* In2Ga2Se3Te in P3m1: PBE+D3 calculated band gap E$_g$ 0.2 eV
* CuBiCl4 in C2/m: LDA calculated band gap E$_g$ 0.3 eV
* ordered Si$_{0.5}$Ge$_{0.5}$ in #51, -3% biaxial strain parallel to (100), zero out-of-plane strain: LDA (remark: doubtful: so small a gap may close between the k-points) calculated band gap E$_g$ 0.0 eV; vs expt.: Si0.5Ge0.5 (alloy, amorphous): optical gap 1.43 eV (film, hydrogenated a-Si,Ge:H, about 50 at.% Ge, magnetron sputtered, Tauc plot)
* Ca$_2$K$_3$Cl$_7$ in #139: PBEsol calculated band gap E$_g$ 4.7 eV
* AsBi3 in Cm: HSE03 calculated band gap E$_g$ 0.0 eV
* GaAlAsSb in R3m: MS2 calculated band gap E$_g$ 0.0 eV
* pyrochlore Ta$_2$Cd$_2$O$_7$, +3% biaxial strain parallel to (001), zero out-of-plane strain: PBEsol calculated band gap E$_g$ 1.7 eV; vs expt.: unstrained Ta2Cd2O7 (Fd-3m): band gap 3.35 eV
* CdK$_2$Se$_2$O$_6$ in #166, +1% biaxial strain parallel to (0001), zero out-of-plane strain: HSE06@PBE calculated band gap E$_g$ 4.9 eV; vs expt.: unstrained CdK2Se2O6 (R-3m): band gap 4.77 eV (powder, UV-vis diffuse reflectance)
* Mg$_3$Li$_2$As$_2$Te in #123, in the unit cell of Li$_2$Mg$_3$As$_2$Se: PBEsol calculated band gap E$_g$ 0.0 eV
* ordered SnS$_{1.5}$Se$_{0.5}$, two-dimensional crystal: PBE calculated band gap E$_g$ 1.1 eV
* SnSi3 in C2, on the lattice of GeSi3: PBE calculated band gap E$_g$ 0.0 eV
* TiSc$_2$SrO$_6$ in #155: HSE06 calculated band gap E$_g$ 3.5 eV
* PbHfNP, sheet: PBE calculated band gap E$_g$ 0.0 eV
* cubic ZnS, (001)-plane biaxial strain: -0.5%: r2SCAN calculated band gap E$_g$ 2.7 eV; vs expt.: unstrained ZnS (zincblende, F-43m): band gap 3.66 eV (300 K, direct)
* In2ScAlN4 in Cm, +2% uniaxial strain along [100]: PBE calculated band gap E$_g$ 1.2 eV
* clinocervantite (SbO$_2$): HSE06 calculated band gap E$_g$ 3.5 eV; vs expt.: SbO2 (phase not stated): optical gap 2.95 eV (UV spectroscopy)
* PbSrGe$_2$O$_6$ in #123, uniaxial [001] strain of +0.75%: PBEsol calculated band gap E$_g$ 0.0 eV
* Sn$_3$AgAu$_2$ in #167: r2SCAN calculated band gap E$_g$ 0.0 eV
* AgLi$_2$Sb in #63: HSE06@PBE calculated band gap E$_g$ 0.6 eV
* Zn$_5$CdS$_5$Se in #156, (11$\bar{2}$0)-plane biaxial strain: -1%: HSE06@PBE calculated band gap E$_g$ 2.2 eV
* fct FePt, pressurized to 6 GPa: r2SCAN calculated band gap E$_g$ 0.0 eV
* AgTaO3 in R-3c: PBEsol calculated band gap E$_g$ 1.8 eV
* cubic TiSrO$_3$, (001)-plane biaxial strain: +0.8%: GW (G0W0@PBE) calculated band gap E$_g$ 3.3 eV; vs expt.: unstrained TiSrO3 (perovskite, Pm-3m): band gap 3.3 eV
* WHfO$_5$ in #26, in the unit cell of TiWO$_5$: PBEsol calculated band gap E$_g$ 3.0 eV
* zinc-blende GaSb in F-43m, at 2 GPa: GW (G0W0@PBE) calculated band gap E$_g$ 0.9 eV; vs expt.: GaSb (ZnS type, F-43m) at ambient pressure: band gap 0.7 eV (298 K)
* InGa3Al2P6 in R3: HSE06@PBE calculated band gap E$_g$ 2.2 eV
* NbScO$_4$ in #115: GW (G0W0@PBE) calculated band gap E$_g$ 3.0 eV; vs expt.: NbScO4 (P2/c): optical gap 4.8 eV (from a fit with excitons, not a Tauc plot, at room temperature, by diffuse reflectance, on a powder)
* Sr2Sn2O5Te in I422, at 2 GPa: HSE06 calculated band gap E$_g$ 0.0 eV
* PbLa$_2$GeO$_6$ in #87: r2SCAN calculated band gap E$_g$ 1.9 eV
* ordered W$_{0.25}$Mo$_{0.75}$Se$_2$ in #25: GFN1-xTB (tight binding) (remark: doubtful: it relaxed to a cell whose proportions differ from the given one's by over 8%) calculated band gap E$_g$ 1.1 eV
* ordered Sc$_{0.5}$In$_{0.5}$N in #166: GW (G0W0@PBE) calculated band gap E$_g$ 2.7 eV
* ordered Hf$_{0.25}$Ti$_{0.75}$O$_2$ in #8, (001)-plane biaxial strain: -0.75%: PBE calculated band gap E$_g$ 2.2 eV